* Rh5Ti (Cmmm, No. 65): MACE-MPA-0 (machine-learned potential) lowest zone-center optical phonon frequency (negative if imaginary) 128.8 cm^-1
* GeIrMnMo (F-43m, No. 216): PET-OMat-S (machine-learned potential) cell volume per atom 14.1 Å³ per atom
* N2TaTi2V (P4mm, No. 99), -1% biaxial strain parallel to (100): DFT-PBEsol cell volume per atom 11.5 Å³ per atom
* AlCoNbNi (F-43m, No. 216): revTPSS (remark: doubtful: the cell isn't fully relaxed) cell volume per atom 13.0 Å³ per atom
* O5Os4 (Cmcm, No. 63): OFR2 mean density of states in a window of roughly ±0.4 eV centred on E_F 0.599 states/eV per atom
* AgBr5Mg2 (Cmcm, No. 63): DFT-PBEsol electron effective mass 0.29 m_e
* Cs2GeCl5Br (I4mm): DFT-HSE06 computed band gap 3.28 eV
* AsCaHMn (P4/nmm, No. 129), under 5 GPa: DFT (LDA) net magnetic moment μ 0.38 μB per atom
* C3Si4Sn5 (Pm, No. 6): DFT-r2SCAN (remark: doubtful: the result may have an error that comes from the set-up or the analysis) average distance from the Sn site to the atoms in its nearest-neighbour shell 2.400 Å
* AuCo2InSn4 (P-3m1): DFT-PBEsol E_f -0.11 eV per atom
* CdHg2Te3 (P-3m1, No. 164), same cell size and shape as Hg2ZnTe3: DFT-PBEsol computed band gap 0.00 eV
* CdMn2SSe2 (Imm2, No. 44), same cell size and shape as CdZn2SSe2: DFT-HSE06 computed band gap 1.65 eV
* Ca4NiSe6 (R-3c, No. 167): DFT-r2SCAN C33 69.64 GPa, C44 11.36 GPa, longitudinal wave speed c_L in a polycrystal 3.545 km s⁻¹
* C8H7BrS2 (P-1, No. 2): rVV10 electron effective mass 2.85 m_e
* ordered MgS0.125Se0.875 (P3m1, No. 156): DFT-PBEsol E_f -1.24 eV per atom
* Au2Pb3 (P6_3/mmc, No. 194): DFT-r2SCAN bulk modulus B 62 GPa
* Ru3Si2Zn (P4/mmm, No. 123), under 9 GPa: DFT-r2SCAN unit-cell parameter a 2.887 Å, unit cell dimension c 8.857 Å, crystallographic density D_x 9.555 g cm⁻³, average nearest-neighbor distance 2.474 Å, minimum first-shell distance around Zn 2.608 Å, maximum first-shell bond length around zinc 2.934 Å
* Pd2As (Cmc21), -1.2% biaxial strain in the (001) plane: DFT-PBEsol cell volume per atom 15.0 Å³ per atom; vs observed: unstrained Pd2As (Cmc21): volume 14.98 Å³/atom (diffraction)
* Nb3CoBi (P21/m): DFT-PBEsol (remark: without LO-TO splitting) top zone-centre optical mode 328 cm^-1
* Al2Mn3PdZr2 (P3m1, No. 156), -1.6% biaxial strain parallel to (10-10): DFT-PBEsol mean density of states in a window of roughly ±0.2 eV centred on E_F 1.053 states/eV per atom, spin polarization near E_F -26.21 %, largest on-site spin moment 2.730 μB, energy difference ΔE with respect to the unstrained lattice 4.119 meV atom⁻¹, mean in-plane stress σ_∥ (positive = tensile) -2.589 GPa
* Ni3W4 (P6/mmm, No. 191): BEEF-vdW cell volume per atom 13.8 Å³ per atom
* Ag4Au2NiPt (Pm, No. 6), +3% biaxial strain parallel to (001): DFT-PBEsol mean density of states in a window of roughly ±0.2 eV centred on E_F 0.498 states/eV per atom, energy difference ΔE with respect to the unstrained lattice 19.89 meV atom⁻¹, mean in-plane stress σ_∥ (positive = tensile) 6.178 GPa
* HfSiTi (P4/nmm, No. 129): PET-MAD-S 1.6 (machine-learned potential) E_f -0.77 eV per atom
* Cu4Mg2SiGeS8 (Amm2): SevenNet-l3i5 (machine-learned potential) (remark: without LO-TO splitting) top zone-centre optical mode 480 cm^-1
* Se4V5 (I4/m, No. 87), same cell size and shape as Cr5Se4: BEEF-vdW mean density of states in a window of roughly ±0.2 eV centred on E_F 0.673 states/eV per atom
* ZrNiAuSi2 (I-4m2): r2SCAN+rVV10 mean density of states in a window of roughly ±0.2 eV centred on E_F 0.337 states/eV per atom
* ordered HfS0.8Se1.2 (C2/m, No. 12): r2SCAN0 computed band gap 2.22 eV; vs observed: HfS0.8Se1.2 (alloy, CdI2-type layered hexagonal, P-3m1): band gap 1.54 eV (300 K, optical absorption)
* BiGe2ScTe5 (P3m1, No. 156): GW (G0W0 from PBEsol) computed band gap 0.90 eV
* La4PdPS2 (P2/m): DFT-PBEsol cell volume per atom 25.7 Å³ per atom
* Pt2Si4Zr3 (C2/m, No. 12), (010) biaxial strain, ε_∥ = +1.5%, ε_⊥ = 0: DFT-r2SCAN R(589 nm) 53.52 %, refractive index at 589 nm 3.372, extinction coefficient at 589 nm 3.147, refractive index at 193 nm 1.958, extinction coefficient at 193 nm 2.309
* platinum (Pt) (R-3m, No. 166): WC cell volume per atom 15.2 Å³ per atom; vs observed: Pt (Fm-3m): volume 15.09 Å³/atom (diffraction)
* FeGa4Sc2Sn2 (I4/mmm, No. 139), +1.5% biaxial strain parallel to (001): DFT-r2SCAN cell volume per atom 19.3 Å³ per atom